Calculated properties

Cu2FeSiSe4 [Fmm2, no. 42] by LDA (remark: doubtful: it includes the strain energy of another functional's geometry) -> formation energy -0.20 eV/atom
GaBNSb [P3m1, no. 156], (0001) biaxial strain, ε = +3.6% by HISS -> calculated Eg 0.00 eV
Hf3SnSe8 [P2, no. 3] by HSE06 (remark: doubtful: it includes the strain energy of another functional's geometry) -> formation energy -1.06 eV/atom
TaSiSb [P4/nmm, no. 129] by r2SCAN -> ρ_calc 10.06 g cm⁻³, nearest-neighbor distance averaged over all atoms 2.700 Å, length of lattice vector a 3.658 Å, unit-cell edge length c 8.156 Å, Sb-site bond length averaged over the 9 nearest neighbours 3.033 Å
α-MgH2 [P42/mnm] by PBEsol -> K0 52 GPa; vs expt.: bulk modulus 43 GPa (give or take 2, at room temperature)
Mn3Pt2 [P4/mmm, no. 123] by OFR2 (remark: not the ground state; doubtful: it includes the strain energy of another functional's geometry) -> formation energy -0.28 eV/atom
ScGaF6 [Fm-3m, no. 225], same cell size and shape as ScAlF6 by DD-r²SCANH -> calculated minimum direct energy gap 13.47 eV
Sc2InP [C2/m, no. 12] by PBEsol -> DOS near EF (about ±0.4 eV) 0.541 states/eV per atom, ω_max(Γ) of the simulation cell 363.2 cm^-1
Fr5HF4 [I4/m, no. 87] by PET-MAD-S 1.6 (machine-learned potential) -> volume 30.2 Å3/atom
MgSiAsP [I2_12_12_1, no. 24] by PBEsol -> lowest optical-branch frequency at the BZ center (negative for an imaginary mode) 90.26 cm^-1
HgZn3Se3Te [P3m1, no. 156] by PBEsol (remark: doubtful: the gap is so narrow that the bands may be crossed or inverted) -> calculated Eg 0.13 eV
Li2LaAlTe4 [P2/m, no. 10] by PBEsol (remark: without LO-TO splitting) -> highest Γ-point phonon frequency 308 cm^-1
Y6AlGaSe4 [C2/m, no. 12] by r2SCAN -> DOS near EF (about ±0.4 eV) 0.243 states/eV per atom, ω_max(Γ) of the simulation cell 305.3 cm^-1, mixing enthalpy with respect to Immm Y3GaSe2 and Immm Y3AlSe2 1.664 meV per atom
CdMg2Zn2S2Te3 [Cm] by r2SCAN -> mean interatomic distance between zinc and its 4 nearest neighbouring atoms 2.527 Å, mean interatomic distance between magnesium and its 4 nearest neighbouring atoms 2.685 Å
Mg5S3Te2 [I-4m2] by PBEsol -> K0 47 GPa
RbZnScBr6 [P312, no. 149] by PET-OMAD-S (machine-learned potential) -> G_VRH 7.38 GPa, polycrystalline Young's modulus (Hill) 19.11 GPa, C11 33.57 GPa, C12 15.03 GPa, C13 6.56 GPa, C33 22.42 GPa